With hybrid DFT (HSE06), we obtain for AsBrI6Mg2 in P-1 a calculated least direct gap of 3.33 eV, a calculated band gap with spin-orbit coupling of 3.14 eV, a density of 4.09 g/cm³ and an energy above competing phases of 27 meV/atom. In experiments on Cr2O3 (R-3c), the refractive index is 2.551 (hexagonal, at 589 nm). With DFT (r2SCAN), we obtain for Cr2O3 in R-3c (gap: own, wavelength: 193, thickness: 500) a calculated height of the onset of absorption above the band gap of 0.07 eV, a calculated Kane energy of the transition across the least direct gap of 0.04 eV, a refractive index at 193 nm of 2.04 and a birefringence at 193 nm of 0.271. With hybrid DFT (HSE06), we obtain for B6Bi5Cs4Sb6 in R3 a formation energy of -0.18 eV/atom. Calculations on B2C2Y in I4/mcm with DFT (r2SCAN) yield a formation energy of -0.52 eV/atom. Calculations on the C2TiV(20-21) surface in P6_3/mmc with DFT (r2SCAN) yield a surface energy of 2.37 J/m2. With perturbation theory (r2SCAN), we obtain for Ba3Bi2 in Pnma (temperature: 300, bands: hse06, carriers: holes, doping: 19) an electronic permittivity, as AMSET was given it of 10.1. With DFT (r2SCAN), we obtain for the (110) surface of TaCuSi in P4/nmm a work function of 4.50 eV. Calculations on Ca2Pt9In2Ga6 in R-3m with DFT (r2SCAN) yield a volume of 17.4 Å³/atom. Calculations on As3In5Se3 in Pmm2 with strained cells' levels (r2SCAN, without spin-orbit coupling) yield a holes' deformation potential of 1.4 eV. Calculations on the Ag7CuMg8Sb8(20-1) surface in C2 with r2SCAN+rVV10 yield a surface energy of 0.66 J/m2. Calculations on AuGaTi in F-43m (temperature: 300) with Boltzmann equation in PET-MAD, on a structure that the potential relaxed and DFT didn't yield a mean lattice thermal conductivity at 300 K by the Boltzmann equation in a learned potential of 15.38 W/(m K), a lattice thermal conductivity in its best direction at 300 K by the Boltzmann equation in a learned potential of 15.38 W/(m K), a lattice thermal conductivity in its worst direction at 300 K by the Boltzmann equation in a learned potential of 15.38 W/(m K), a ratio of the best direction's lattice thermal conductivity to the worst's at 300 K by the Boltzmann equation in a learned potential of 1.00, a mean lattice thermal conductivity with one isotope of each element at 300 K by the Boltzmann equation in a learned potential of 15.51 W/(m K) and a mean width of the phonons, as a share of their frequency, at 300 K by the Boltzmann equation in a learned potential of 1.02 %. In the lab, MoTe2 (P21/m) shows a formation enthalpy of -84 kJ/mol (powder, 298.15 K, quoted from O'Hare and Hope). With r2SCAN+rVV10, we obtain for MoTe2 in R-3m a formation energy of -0.30 eV/atom. Calculations on BaLaO6ScZr in C2/m with DFT-LDA yield a density of 6.30 g/cm³ and an energy above competing phases of 30 meV/atom. Calculations on Bi4O8TeY2 in P4/mmm (temperature: 900, bands: hse06, carriers: electrons, doping: 19) with perturbation theory (r2SCAN) yield an electronic permittivity, as AMSET was given it of 6.3. With DFT (r2SCAN), we obtain for C2CdTi3 in P3m1 a formation energy of -0.74 eV/atom. With r2SCAN+U, we obtain for O14Ta6Ti3 in P-1 a volume of 12.2 Å³/atom.